First-principles data

Compound  Space group  Method  Result  expt.
ZrMn6Ga2Sn4  P6/mmm  r2SCAN  bulk modulus 83 GPa  -
Nb4CN3  R-3m  r2SCAN  density 8.07 g cm⁻³; formation energy ΔEcp relative to the most competing phases 153 meV/atom; cohesive energy per atom 6.98 eV per atom; DOS(EF) 0.37 per eV per atom  -
BaPd3Sn2(10-11) surface  P6mm  r2SCAN  surface energy γ 0.7 J/m²  -
Y2Ge2O7  P-1  r2SCAN  bulk modulus 108 GPa  -
TlSe-type TlInTe2  -  r2SCAN+rVV10  formation energy per atom -0.5 eV per atom  -
Hf7ZrO16  P1  r2SCAN  modulus of rigidity (G) 117 GPa; elastic modulus (E) 298 GPa  -
CaBe2Te3  Imm2  HSE06  average volume per atom 28 Å3/atom  -
orthorhombic perovskite PrInO3  -  HSE06  κL along a at 300 K (HSE06, BTE) 3.56 W/(m·K); lattice thermal conductivity along the b axis at 300 K from the Boltzmann transport equation with HSE06 3.30 W/(m·K); c-axis κl at T = 300 K obtained by solving the BTE at the HSE06 level 3.51 W/(m·K); MFP below which phonons contribute 50% of κ_lat at 300 K (HSE06, BTE) 38.5 nm; average isotopically pure lattice thermal conductivity at 300 K (BTE, HSE06) 3.47 W/(m·K); relative contribution of four-phonon processes to the scattering of heat-carrying modes at 300 K, from the Boltzmann transport equation with HSE06 15.6 %  -
CuZn2GaTe4  I-42m  HSE06  theoretical VBM–CBM gap 1.7 eV  -
MgGa2S4  C2/c  r2SCAN  average volume per atom 21 Å3/atom  volume = 20.81 Å³/atom (diffraction)
Sn5SbTe4  I4/mmm  G0W0@r2SCAN  hot-electron lifetime at 2 eV (G0W0) 15.4 fs; λ_IMFP of electrons at an energy of 2 eV (G0W0) 21.0 nm; λ_IMFP of electrons at an energy of 5 eV (G0W0) 2.4 nm; G0W0 hole lifetime at 2 eV 11.7 fs; G0W0 hole inelastic mean free path at 2 eV 8.5 nm  -
Ba2Ru3O10  C2/m  r2SCAN  maximum atomic magnetic moment μ_max 1.12 μB; μ0M 0.01 T; unsigned degree of spin polarisation at EF 4 %  -
BiRhTe  P213  Boltzmann equation in r2SCAN  proportion of κL due to wave-like phonon tunnelling at 300 K (Boltzmann equation, r2SCAN) 0.72 %; r2SCAN Boltzmann-transport lattice thermal conductivity anisotropy (highest/lowest direction) at 300 K 1.00; lowest directional κL at 300 K (r2SCAN, phonon BTE) 9.60 W/(m·K); average frequency-normalised phonon linewidth at 300 K (Boltzmann transport, r2SCAN) 0.39 %; average lattice thermal conductivity at 300 K from the Boltzmann transport equation with r2SCAN 9.60 W/(m·K)  -
KTiPSe5  C2/m  r2SCAN  bulk modulus 14 GPa  -
HgIn4Te3(100) surface  C2/m  r2SCAN  E_vac − E_VBM 4.8 eV  -
Al4SnO8  C2/m  Boltzmann equation in the hybrid HSE06  off-diagonal share of the phonon thermal conductivity at 300 K calculated with HSE06 2.30 %; max-to-min anisotropy ratio of the phonon thermal conductivity at 300 K from HSE06 BTE calculations 2.21; HSE06-BTE phonon thermal conductivity at 300 K, minimised over all directions 13.49 W/(m·K); mean phonon Γ/ω (HSE06, 300 K) 1.0 %; direction-averaged lattice thermal conductivity κ_lat at 300 K from the HSE06 phonon BTE 20.22 W/(m·K)  -